formula; space group; system; theory; remark; result; lab value
ZrPt4Pd intermetallic; Cmcm; (010) surface plane, film 11.9 angstroms in thickness; DFT-PBEsol; -; work function 4.81 eV; -
La6Mn2InGaS14; P3; -; hybrid DFT (HSE06); not the ground state; "modulus of rigidity (Hill average) 28.88 GPa; E_VRH 73.43 GPa; largest single-site spin moment (m_max) 4.507 μ_B; E_mix (ref. La3MnGaS7 and La3MnInS7, both P63) 1.467 meV per atom; Poisson's ratio (Voigt–Reuss–Hill average) 0.271; longitudinal sound velocity vl (polycrystalline) 4.455 km/s"; -
indium telluride In3Te; Pnma; (001) surface plane, film 9.7 angstroms in thickness; DFT (r2SCAN); -; work function 3.97 eV; -
Y4N2Te3; C2/m; -; HLE16; -; calculated smallest valence-to-conduction band gap at the same k-point 1.719 eV; -
barium rhodium germanide BaRh6Ge4; P-6m2; neutral native Ge interstitial, 33-atom simulation cell; hybrid DFT (HSE06); -; density of electronic states g(E) within roughly 0.4 eV on either side of the Fermi level 0.272 states/eV per atom; -
Y4TeSSe4; Cm; -; DFT (LDA); -; average volume per atom 27.1 Å³ per atom; -
barium ruthenium indium oxide Ba2RuInO6; Fm-3m; substitutional Cd impurity at the In site, substituted fraction x = 1/4; hybrid DFT (HSE06); not the ground state; "calculated maximum gap around the Fermi energy 1.902 eV; calculated energy separation between the highest filled and lowest empty states 0.000 eV; total spin magnetic moment of the cell 11 μ_B; largest single-site spin moment (m_max) 2.126 μ_B"; -
Fe2O3; R-3c; Br substituting for O, 1 in 24; hybrid DFT (HSE06); -; largest single-site spin moment (m_max) 4.125 μ_B; -
barium indium oxide Ba2In2O5; C2/c; substitutional Pb impurity at the In site, substituted fraction x = 1/8; hybrid DFT (HSE06); -; "calculated maximum gap around the Fermi energy 0.645 eV; calculated energy separation between the highest filled and lowest empty states 0.000 eV"; Ba2In2O5 (Ima2): optical gap = 2.94 eV (at an unstated temperature, by diffuse reflectance spectroscopy, on a polycrystal)
2H-MoSe2; P63/mmc; substitutional Ga impurity at the Mo site, substituted fraction x = 1/8; r2SCAN+D3(BJ)-ATM; doubtful; "total spin magnetic moment of the cell 0.275 μ_B; largest single-site spin moment (m_max) 0.063 μ_B"; -
lanthanum gold aluminum germanide La2Au3Al4Ge; C222; substitutional Si impurity at the Al site (site 3 of 3), substituted fraction x = 1/12; DFT (r2SCAN); -; density of electronic states g(E) within roughly 0.4 eV on either side of the Fermi level 0.360 states/eV per atom; -
TaRu2Pt intermetallic; P4/mmm; neutral Pt-site vacancy, 32-atom simulation cell; DFT (r2SCAN); -; "mean radial displacement of the defect's first coordination shell (positive outward) -0.039 Å; maximum host-atom displacement Δr_max 0.051 Å"; -
hafnium niobium titanium carbide Hf3NbTi2C6; C2/m; -; DFT (r2SCAN); -; "length of lattice vector a 16.58 Å; b-axis lattice constant 3.195 Å; unit cell dimension c 5.525 Å"; -
SrRhBi; P21/m; (010) surface, 9.0 Å film; DFT-PBEsol; -; surface formation energy 0.93 J/m^2; -
francium thallium chloride FrTlCl3; Fm-3m; (110) surface plane, film 15.6 angstroms in thickness; r2SCAN+D4; -; surface formation energy 0.18 J/m^2; -
Mn2CrGeS6; R3; neutral Li interstitial, 30-atom cell, from the pure elements; MACE-MPA-0 (machine-learned potential); -; formation enthalpy -1.68 eV; -
Cd2HgSeTe2; P3m1; -; hybrid DFT (HSE06); -; heat of formation -0.51 eV per atom; -
Ir2Co4Pt intermetallic; Imm2; -; PET-OMat-S (machine-learned potential); without LO-TO splitting; highest-frequency Γ mode without LO–TO splitting 229 cm-1; -
Au2SeSO8; P-4; -; SOGGA; -; average volume per atom 14.1 Å³ per atom; -
magnesium scandium sulfide MgScS2; R-3m; (11-20) surface plane, film 7.2 angstroms in thickness; WC; -; density of electronic states g(E) within roughly 0.2 eV on either side of the Fermi level 0.685 states/eV per atom; -
Hf5Ti2C7; C2/m; neutral Hf vacancy (site 1 of 3), 42-atom cell; DFT (r2SCAN); -; density of electronic states g(E) within roughly 0.4 eV on either side of the Fermi level 0.248 states/eV per atom; -
titanium copper oxide Ti3Cu2O; P4132; -; TM; doubtful: it includes the strain energy of another functional's geometry; heat of formation -0.99 eV per atom; -
(11-20) HfZrAsP surface; R3m; film 5.5 angstroms in thickness; DFT (r2SCAN); -; surface formation energy 1.80 J/m^2; -
Hf3ZrPd2; P4mm; -; DFT (r2SCAN); -; density of electronic states g(E) within roughly 0.4 eV on either side of the Fermi level 0.639 states/eV per atom; -